MnFeAs (P4/nmm, #129) by DFT (PBEsol) → cell volume per atom 12.9 Å^3/atom; vs experiment: volume = 14.00 Å³/atom (diffraction)
GeBi2Te4, sheet by DFT (PBEsol) (remark: doubtful) → CBM depth below vacuum 4.82 eV
trimolybdenum phosphide (I-42m, #121) by DFT (PBEsol) → cell volume per atom 14.2 Å^3/atom; vs experiment: volume = 14.46 Å³/atom (173 K, diffraction)
InGaZnO4 (R3m) by HSE06 hybrid DFT → computed bandgap 2.97 eV; vs experiment: InGaZnO4 (phase not stated): band gap = 3.4 eV